ScYN$_{2}$ (space group C2, #5), biaxial ε$_{∥}$ = +1%, (010) plane by r2SCAN → volume 13.3 Å³/atom
Pd$_{7}$Pt$_{5}$ (space group Cm, #8) by EAM (force field) → volume 14.7 Å³/atom
LaAu2ZnPb (space group P4/nmm) by MACE-MPA-0 (machine-learned potential) → volume 24.5 Å³/atom
In$_{3}$BP$_{4}$ (space group Imm2, #44) by GFN1-xTB (tight binding) → volume 23.8 Å³/atom
PbAg$_{8}$ (space group I4/mmm, #139) by r2SCAN → volume 18.5 Å³/atom
NbAs (space group I4$_{1}$md, #109) by LAK → volume 18.1 Å³/atom; vs measured: volume = 17.39 Å³/atom (diffraction)
Sc4GaN5 (space group I-4m2) by OFR2 → volume 13.7 Å³/atom
VSn$_{2}$Te$_{4}$ (space group P$\bar{1}$, #2) by r2SCAN → volume 30.1 Å³/atom
Sn$_{4}$SSe$_{3}$ (space group C2/m, #12) by PBEsol → volume 25.7 Å³/atom
IrLi$_{5}$O$_{4}$ (space group C2/m, #12) by PBEsol → volume 10.0 Å³/atom
Ag9Al5Si (space group R3) by r2SCAN → volume 17.8 Å³/atom
PbCdO$_{3}$ (space group R$\bar{3}$, #148) by PBEsol → volume 14.0 Å³/atom
Ga$_{4}$NAs$_{2}$P (space group R3m, #160), at 5 gigapascals by r2SCAN → volume 18.3 Å³/atom
Sr5Ca (space group P4/mmm) by r2SCAN-L → volume 51.9 Å³/atom
Cu3Au-type SnPd$_{3}$ by PET-OMat-S (machine-learned potential) → volume 16.5 Å³/atom; vs measured: volume = 15.61 Å³/atom (diffraction)
LuAgMo2O8 (space group P-3m1) by r2SCAN+rVV10 → volume 16.1 Å³/atom